First-principles data

SbScAl2O6 (R3)
functional: DFT-PBEsol
formation energy: -2.7 eV/atom

TaFePtNi (P4mm)
functional: DFT-PBE
calculated band gap: 0.0 eV

Li3AuCl4 (I4/mmm)
functional: DFT-PBE
density: 3.887 g/cm³
mean distance to the nearest neighbour: 2.577 Å
lattice constant a: 5.186 Å
lattice constant c: 11.43 Å
mean distance from the Li site to its 6 nearest neighbours: 2.654 Å

Co2SiGe (Pmc21), under uniaxial strain of +1.6% in the [100] direction
functional: LAK
density of states within about 0.2 eV of the Fermi level: 0.636 states/eV per atom

AlB2N2P (Cm)
functional: GW (G0W0 from PBE)
calculated band gap: 1.8 eV

KNbO3 (Amm2)
functional: DFT-PBE
volume: 13 Å³/atom
experiment: volume = 12.94 Å³/atom (diffraction)

ZrTiNb2N4 (R3m), biaxial ε∥ = -1%, (0001) plane
functional: DFT-r2SCAN
density of states within about 0.2 eV of the Fermi level: 0.400 states/eV per atom
mean in-plane stress, positive in tension: -4.634 GPa

In2S3 (indium sulfide) (R-3m), (0001) plane strained biaxially by +1.5%, remaining dimensions unchanged
functional: PBE+D3(BJ)
energy relative to the unstrained cell: 4.584 meV/atom
mean in-plane stress, positive in tension: 2.221 GPa